{"formula": "trigonal AgGaS₂ (silver gallium sulfide)", "sg": "P3m1, trigonal", "observed": "AgGaS2 (phase not stated): band gap 2.7 eV (direct)", "xc": "r2SCAN", "calculated energy band gap [eV]": 1.23}
{"formula": "monoclinic NiC₂O₄ (nickel oxalate)", "sg": "P2₁/c, monoclinic", "xc": "r²SCANh", "magnetic moment [μB/atom]": 0.00}
{"formula": "monoclinic SnGeSe₂", "sg": "C2, monoclinic", "xc": "optB88-vdW", "remark": "doubtful: it includes the strain energy of another functional's geometry", "total energy with respect to the C2/m-ordered phase [meV atom⁻¹]": -1.609}
{"formula": "LaMgAl4", "sg": "F-43m", "xc": "PBEsol", "average DOS within approximately ±0.2 eV of the Fermi level [states/eV per atom]": 0.925}
{"formula": "triclinic TaNbPt₁₄ intermetallic", "sg": "P1̄, triclinic", "xc": "r2SCAN", "ρ_calc [g/cm^3]": 20.17, "mean distance to the closest neighbouring atom [Å]": 2.752, "a-axis lattice constant [Å]": 4.861, "cell parameter along the b axis [Å]": 7.369, "c-axis length [Å]": 7.413, "average nearest-neighbor distance at the 12-coordinate Ta site [Å]": 2.776}
{"formula": "orthorhombic Sr₄AuCu₃ intermetallic", "sg": "Pmm2, orthorhombic", "xc": "r2SCAN", "average DOS within approximately ±0.2 eV of the Fermi level [states/eV per atom]": 0.527}
{"formula": "tetragonal Pt₃Mg intermetallic", "sg": "I4/mmm, tetragonal", "xc": "r2SCAN", "average DOS within approximately ±0.2 eV of the Fermi level [states/eV per atom]": 1.071, "mean carrier speed at the Fermi energy [10⁵ m/s]": 2.656}
{"formula": "trigonal Ta₂TiSi₂C₅", "sg": "P3m1, trigonal", "case": "at 5 GPa", "xc": "PBEsol", "average DOS within approximately ±0.2 eV of the Fermi level [states/eV per atom]": 0.370}
{"formula": "tetragonal Ba₂PdIn₇ intermetallic", "sg": "P4̄m2, tetragonal", "xc": "PET-OMAD-S (machine-learned potential)", "volume [Å^3/atom]": 27.8}
{"formula": "rhombohedral BiAlO₃", "sg": "R3c, rhombohedral", "case": "+2.4% uniaxial strain along [11-20]", "observed": "unstrained BiAlO3 (R3c): a = 5.375, c = 13.391 Å (powder); unstrained BiAlO3 (perovskite, R3c): density 8.201 g/cm³ (from unit-cell volume)", "xc": "HSE06", "a-axis lattice constant [Å]": 5.357, "c-axis length [Å]": 13.35, "ρ_calc [g/cm^3]": 8.389, "mean distance to the closest neighbouring atom [Å]": 1.942, "min. O–1NN distance [Å]": 1.860, "largest O–ligand distance in the first coordination shell [Å]": 2.042}
{"formula": "orthorhombic YCrO₃ (yttrium chromite)", "sg": "Pnma, orthorhombic", "case": "-0.8% uniaxial strain along [100]", "xc": "r2SCAN", "remark": "not the ground state; doubtful: the result may have an error that comes from the set-up or the analysis", "me* [mₑ]": 1.47}
{"formula": "rhombohedral Zr₂Ta₃Cr intermetallic", "sg": "R3̄m, rhombohedral", "xc": "PBEsol", "formation energy per atom [eV/atom]": 0.04}
{"formula": "triclinic BaSrY₂O₅ (barium strontium yttrium oxide)", "sg": "P1̄, triclinic", "case": "P-1 order with 100% unlike pairs", "xc": "TM", "directional harmonic mean hole mass ⟨1/mh*⟩⁻¹ [mₑ]": 1.444}
{"formula": "α-tungsten carbide", "case": "+1.5% uniaxial strain along [11-20]", "observed": "unstrained WC (P-6m2): volume 10.38 Å³/atom (diffraction)", "xc": "SOGGA", "volume [Å^3/atom]": 10.3}
{"formula": "orthorhombic Co₅PdAl₆ intermetallic", "sg": "Cmmm, orthorhombic", "case": "+1% uniaxial strain along [010]", "xc": "r2SCAN", "average DOS within approximately ±0.4 eV of the Fermi level [states/eV per atom]": 0.381, "electron spin polarization in an energy window around EF [%]": 38.27, "maximum site-projected spin moment [μB]": 0.704}
{"formula": "cubic TaW₂Cu intermetallic", "sg": "Fm3̄m, cubic", "xc": "WC", "volume [Å^3/atom]": 15.3}
{"formula": "SrBa2Te3", "sg": "P-3m1", "case": "on the lattice of SrPb2Te3", "xc": "mTASK", "me* [mₑ]": 0.34}
{"formula": "Cr3Mo3Ge2", "sg": "R32", "xc": "PBEsol", "formation energy per atom [eV/atom]": -0.15}
{"formula": "Pb4HgSe5", "sg": "R-3m", "xc": "HSE06", "calculated energy band gap [eV]": 0.84}
{"formula": "cubic AuSnSb (gold tin antimonide)", "sg": "F4̄3m, cubic", "xc": "LDA", "remark": "doubtful", "average DOS within approximately ±0.2 eV of the Fermi level [states/eV per atom]": 0.337}
{"formula": "orthorhombic TiZr₃Pt₄ intermetallic", "sg": "Pmmm, orthorhombic", "xc": "EAM (force field)", "remark": "without LO-TO splitting", "top zone-centre optical mode [cm-1]": 206}
{"formula": "tetragonal Ag₃Zn₂F₇ (silver zinc fluoride)", "sg": "I4/mmm, tetragonal", "case": "at 16 GPa", "xc": "PBEsol", "optical transition energy (median) [eV]": 9.647}
{"formula": "trigonal GeBi₂Sb₂Te₇", "sg": "P3̄m1, trigonal", "xc": "HSE06@PBE", "calculated energy band gap [eV]": 0.52}
{"formula": "monoclinic Nb₂Zr₂Se₇Te", "sg": "Pm, monoclinic", "xc": "vdW-DF2", "remark": "doubtful: it includes the strain energy of another functional's geometry", "formation energy per atom [eV/atom]": -0.92}